First-principles data

* trigonal AsBaIn (P3m1, No. 156): DFT (PBE) reciprocal of the direction-averaged inverse hole effective mass 0.249 m_0, VRH shear modulus G 17.57 GPa, Young's modulus E in the Hill approximation 44.95 GPa, c11 61.13 GPa, c12 19.94 GPa
* ZnSn5O6 (Cm): vdW-DF reciprocal of the direction-averaged inverse hole effective mass 0.774 m_0
* BiSbSe₃, 2D sheet, +2.25% biaxial strain in its plane: r²SCAN+D4 reciprocal of the direction-averaged inverse hole effective mass 0.924 m_0, ΔE vs. the undeformed cell 8.081 meV/atom, average in-plane stress (tensile positive) 1.989 N/m
* c-Na₃S₄Sb, at 1 GPa: r2SCAN meta-GGA reciprocal of the direction-averaged inverse hole effective mass 0.948 m_0, melting point 989.7 K [expt.: Na3S4Sb (I-43m) at ambient pressure: melting point = 894 K (DSC)]